{"formula": "chalcopyrite LiGaTe₂", "sg": "I-42d, No. 122", "xc": "r2SCAN meta-GGA", "remark": "doubtful", "mean electron mass [m_e]": 0.54}
{"formula": "As2 Te3 Y4", "sg": "P-6m2, No. 187", "xc": "r2SCAN meta-GGA", "volume [Å³/atom]": 31.9}
{"formula": "Zr2PbSi3", "sg": "C2/m", "xc": "DFT (PBE)", "energy of formation [eV/atom]": -0.43}
{"formula": "Hf1 O4 V1", "sg": "P-4m2, No. 115", "xc": "PBE+U", "largest spin moment on one atom [μB]": 0.912}
{"formula": "β-pyrochlore CsOs₂O₆", "case": "-3% biaxial strain in the (001) plane", "xc": "DFT (PBEsol)", "volume [Å³/atom]": 13.8}
{"formula": "Al6 Ta1 W1", "sg": "P4/mmm, No. 123", "xc": "r2SCAN meta-GGA", "density of states within about 0.2 eV of the Fermi level [states/eV per atom]": 0.390}
{"formula": "CoPd", "sg": "P-6m2", "case": "on the lattice of CoAg", "xc": "DFT (PBEsol)", "density of states within about 0.2 eV of the Fermi level [states/eV per atom]": 1.153, "mean Fermi velocity [10⁵ m/s]": 3.187, "spin polarisation near the Fermi level [%]": -73.75, "largest spin moment on one atom [μB]": 1.980, "experiment": "unstrained CoPd (phase not stated): ordered moment = 2 μB (for Co, neutron diffraction)"}
{"formula": "Al2 Ga1 In1 N4", "sg": "Pm, No. 6", "xc": "WC", "hole mass (harmonic mean over directions) [m_e]": 0.533}
{"formula": "B4 Co1 Fe1 Pt2", "sg": "Pm, No. 6", "case": "-0.8% biaxial strain in the (100) plane", "xc": "DFT-LDA", "remark": "doubtful: the average over energy may be far from the value at the Fermi level itself, and can even change the other way", "density of states within about 0.2 eV of the Fermi level [states/eV per atom]": 0.233}
{"formula": "CuCoPtNi", "sg": "Pmmm", "xc": "PET-OMat-S (machine-learned potential)", "lowest optical phonon at the zone centre (negative if imaginary) [cm⁻¹]": 127.5}
{"formula": "Hf3Nb3C2N4", "sg": "C2/m", "case": "C2/m order with 33% unlike pairs", "xc": "r2SCAN meta-GGA", "energy of formation [eV/atom]": -1.42}
{"formula": "quartz (SiO₂)", "sg": "P3₂21, No. 154", "case": "at 10 GPa", "xc": "Tersoff (force field)", "volume [Å³/atom]": 12.2, "experiment": "SiO2 (P3221) at ambient pressure: volume = 12.57 Å³/atom (diffraction)"}
{"formula": "ordered Ge₀.₆₂₅Si₀.₃₇₅", "sg": "P3m1, No. 156", "xc": "DFT (PBEsol)", "lattice constant a [Å]": 3.944, "lattice constant c [Å]": 12.93, "density [g/cm³]": 4.263, "mean distance to the nearest neighbour [Å]": 2.403, "shortest distance from Ge to its first shell of neighbours [Å]": 2.412, "longest distance from Ge to its first shell of neighbours [Å]": 2.473}
{"formula": "D022 VNi₃", "xc": "DFT (PBEsol)", "volume [Å³/atom]": 10.8, "experiment": "volume = 11.31 Å³/atom (diffraction)"}
{"formula": "NaLiI6O16", "sg": "P-4", "case": "at 5 GPa", "xc": "DFT (PBE)", "calculated band gap [eV]": 2.83}
{"formula": "Co2 P1", "sg": "Fm-3m, No. 225", "case": "on the lattice of Ir2P", "xc": "DFT (PBEsol)", "lowest optical phonon at the zone centre (negative if imaginary) [cm⁻¹]": 180.6}